Computed values

crystal; symmetry; experiment; functional; V/N [A^3/atom]
SiP; #164; SiP (Cmc21): volume = 20.64 Å³/atom (293 K, diffraction); rev-vdW-DF2; 20.5
ZnBa₂O₃; #164; ZnBa2O3 (C2/c): volume = 17.36 Å³/atom (diffraction); sX-LDA; 15.8